Simulation summary

Q: What does r2SCAN+rVV10 give for Au2ReBr2Cl4 [P21212]?
A: The ΔEf is -0.50 eV/atom.

Q: What does r2SCAN give for Fe2HfAl [Fm-3m]?
A: The maximum on-site magnetic moment is 2.22 Bohr magnetons, the magnetization is 0.00 T, the absolute DOS spin polarization at EF is 0.0 % and the E(lowest non-FM order) − E(FM) is -63 meV per magnetic atom.

Task: estimate the r2SCAN+U+rVV10 fit to orders, mean field result for RbCoO2 [I-42d].
Answer: mean-field Néel temperature T_N from energy mapping 1134 K

Task: estimate the r2SCAN result for Na3P11 [Pbcn].
Answer: ΔEf -0.32 eV/atom

Task: estimate the r2SCAN result for LiCaCoF6 [P-31c].
Answer: theoretical density 3.49 g/cm3, energy relative to competing phases 74 meV/atom and cohesion energy 4.55 eV/atom

Q: What does HSE06 give for Al2SiO2N2 [R3m]?
A: The calculated E_gap is 4.77 eV.
Measurements on Al2SiO2N2 (beta-sialon, P63/m) find a band gap of 5.0 eV (ceramic).

Task: estimate the r2SCAN result for rubidium iron molybdate [P-3m1].
Answer: maximum on-site magnetic moment 3.94 Bohr magnetons, magnetization 0.00 T and E(lowest non-FM order) − E(FM) -4 meV per magnetic atom
In experiments on RbFeMo2O8 (P-3), the ordered moment is 3.9 μB (for Fe).

Task: estimate the r2SCAN+U result for Rb2CrO3 [C2/c].
Answer: volume 17.0 A^3/atom

Q: What does r2SCAN give for CsAuTe [Pnma]?
A: The volume is 41.7 A^3/atom.
As measured, CsAuTe (Pmma) has a volume of 39.55 Å³/atom (diffraction).

Q: What does r2SCAN give for CaZn2F6 [P42/mnm]?
A: The volume is 12.8 A^3/atom.

Q: What does r2SCAN+D4 give for PBrCl2 [P-1]?
A: The calculated E_gap is 3.15 eV.

Task: estimate the r2SCAN result for ZrTiNi2Sn2 [R3m].
Answer: volume 18.1 A^3/atom

Q: What does r2SCAN+rVV10 give for Mg3PN [R-3c]?
A: The volume is 14.2 A^3/atom.

Q: What does an independent-particle absorption spectrum (r2SCAN, shifted to HSE06's gap) give for SrCu2O2 [I41/amd] (gap: HSE06, wavelength: 589, thickness: 500)?
A: The calculated blueshift of the optical absorption onset from the electronic band gap is 0.01 eV, the variation of the optical absorption onset with polarisation is 0.14 eV, the absorption coefficient at 589 nm is 0.00 per μm, the theoretical maximum solar cell efficiency for a film 500 nm thick is 2.8 %, the index of refraction n for 589 nm light is 2.35 and the Δn at 589 nm is 0.078.

Task: estimate the PBE result for LaCuSb2 [P4/nmm].
Answer: magnetic moment 0.00 Bohr magnetons per atom

Task: estimate the r2SCAN+U result for RbNaMnI4 [I-4].
Answer: theoretical density 3.61 g/cm3 and energy relative to competing phases 25 meV/atom